Computed values

| Compound | Symmetry | Functional | Remark | ΔHf [eV/atom] | experiment |
|---|---|---|---|---|---|
| Ge2Se3 | R-3 | mBEEF | doubtful: it includes the strain energy of another functional's geometry | 0.03 | - |
| La6Sb3Se2S | #12 | r²SCAN+D3(BJ) | - | -1.92 | - |
| B1 indium(II) selenide | - | rVV10 | - | -0.45 | InSe (phase not stated): formation enthalpy -28 kcal/mol (298 K) |
| thallium gallium ditelluride | #156 | r²SCAN+rVV10 | - | -0.23 | - |
| InAl3GaPAs4 | #8 | hybrid DFT (HSE06) | - | -0.54 | - |
| Ta2Ti3Mn | R-3m | AM05 | doubtful: it includes the strain energy of another functional's geometry | -0.06 | - |
| Ti2Te | P63/mmc | DFT-PBEsol | - | -0.34 | - |
| Sc3Cu2Zn | #123 | r²SCAN+D3(BJ)-ATM | - | -0.34 | - |
| Hf2CoPtGe2 | #156 | r²SCAN-L | - | -0.69 | - |
| AgAlSe2O8 | C2/m | r²SCAN+D3(BJ) | doubtful: it includes the strain energy of another functional's geometry | -1.18 | - |
| LiCd2GaTe4 | #121 | hybrid DFT (HSE06) | - | -0.67 | - |
| VPt2 | #139 | r²SCAN+SOC | - | -0.48 | VPt2 (Immm): formation enthalpy -111.6 kJ/mol (direct synthesis calorimetry at 1473 K) |
| Ag2Ru5 | #139 | hybrid DFT (HSE06) | - | 0.29 | - |
| Cd2SeTe | #122 | SCAN+rVV10 | - | -0.55 | - |
| Li2TlAsO4 | I-42m | SevenNet-0 (machine-learned potential) | - | -1.57 | - |
| La2NiC2 | #139 | TM | - | -0.04 | - |